First-principles data

DFT (PBEsol) run on Nb2Ru4TiAl intermetallic (P4/mmm), 1/1 SL finished: energy of formation = -0.5 eV per atom
PET-OMAD-S (machine-learned potential) run on Y4PdAuPb2 intermetallic (Pm), 1/1 SL finished: energy of formation = -0.7 eV per atom
WC run on hafnium titanium zinc nitride HfTiZnN (P2/c), 2/2 SL (remark: doubtful: it includes the strain energy of another functional's geometry) finished: energy of formation = -1.2 eV per atom
WC run on MoWPt4Pd4 intermetallic (P21/m), 2/2 SL (remark: doubtful: it includes the strain energy of another functional's geometry) finished: energy of formation = -0.2 eV per atom
DFT (PBEsol) run on MoCrNi (Imma) finished: energy of formation = 0.0 eV per atom
DFT (r2SCAN) run on lutetium scandium selenide LuScSe2 (P-6m2), 2/2 SL finished: energy of formation = -1.8 eV per atom
DFT (PBEsol) run on CaLaSe2 (P4/mmm) finished: energy of formation = -2.0 eV per atom
r²SCAN+rVV10 run on cubic antiperovskite Sr3SiO finished: energy of formation = -1.5 eV per atom
DFT (PBEsol) run on Ni2In3 (P-3m1) finished: energy of formation = -0.2 eV per atom [expt.: formation enthalpy = -103.6 kJ/mol (298.15 K, experimental value quoted from Schmid)]
DFT (PBEsol) run on MnCo3Al4 intermetallic (P4/mmm) finished: energy of formation = -0.5 eV per atom
MS0 run on Cr6CoRh (P-4m2), 2 + 2 superlattice (remark: doubtful: the cell isn't fully relaxed) finished: energy of formation = 0.2 eV per atom
r²SCAN+D3(BJ) run on HfTiV6 intermetallic (P21/m), 2/2 SL finished: energy of formation = 0.1 eV per atom
DFT (r2SCAN) run on Mg2YLuAu4Zn4 (P2/m), 1/1 SL finished: energy of formation = -0.6 eV per atom
DFT (LDA) run on LiBS2 (I-42d) finished: energy of formation = -0.9 eV per atom
DFT (r2SCAN) run on ZrMnCoSn intermetallic (F-43m) (remark: doubtful: the cells may be in different spin or electronic states, so their differences needn't come from the stated change) finished: energy of formation = -0.1 eV per atom
r²SCAN+rVV10 run on Nb3Rh (Pm-3n) finished: energy of formation = -0.3 eV per atom
MACE-MPA-0 (machine-learned potential) run on Zr2PtCo3Si2Ge2 (Pmm2), 1 + 1 superlattice finished: energy of formation = -0.7 eV per atom
SevenNet-l3i5 (machine-learned potential) run on neodymium yttrium gallium antimonide NdYGa4Sb2 (P4/mmm), 1/1 SL finished: energy of formation = -0.5 eV per atom
DFT (PBEsol) run on LuHfMnNi2 intermetallic (Pmmm), 1/1 SL finished: energy of formation = -0.3 eV per atom
r²SCAN+D3(BJ) run on InSH (Pm) finished: energy of formation = -0.5 eV per atom
DFT (PBEsol) run on Sr4BiSbBr2 (P21/m), 2/2 SL finished: energy of formation = -1.5 eV per atom
DFT (r2SCAN) run on B2 MgY (Pm-3m) finished: energy of formation = -0.1 eV per atom [expt.: formation enthalpy = -25.2 kJ/mol (powder)]
DFT (PBEsol) run on IrPtAl2 intermetallic (Fm-3m), 1/1 SL finished: energy of formation = -0.9 eV per atom
hybrid DFT (HSE06) run on Ti4Ga2GeC (P-3m1), 1 + 1 superlattice (remark: doubtful: it includes the strain energy of another functional's geometry) finished: energy of formation = -0.6 eV per atom
OFR2 run on inverse Heusler Fe2CoGe (remark: doubtful: it includes the strain energy of another functional's geometry) finished: energy of formation = -0.2 eV per atom
r²SCAN+rVV10 run on Pb3SnSeSTe2 (Pm), 2/2 SL (remark: doubtful: it includes the strain energy of another functional's geometry) finished: energy of formation = -0.5 eV per atom
hybrid DFT (HSE06) run on Y2Si3Ge3 (Amm2), 1/1 SL finished: energy of formation = -0.4 eV per atom
DFT (PBEsol) run on TaNbPd2 intermetallic (Pmma), 1/1 SL finished: energy of formation = -0.3 eV per atom
SevenNet-0 (machine-learned potential) run on Pd4NiCu3 intermetallic (P4/mmm) (remark: doubtful: it relaxed to a cell whose proportions differ from the given one's by over 8%) finished: energy of formation = -0.1 eV per atom
DFT (PBEsol) run on BaMgCoGa2 intermetallic (P4/mmm) finished: energy of formation = -0.3 eV per atom
MACE-MPA-0 (machine-learned potential) run on In2AsP (P4/nmm), 2/2 SL finished: energy of formation = 0.0 eV per atom
OFR2 run on CsTmO2 (R-3m) finished: energy of formation = -2.5 eV per atom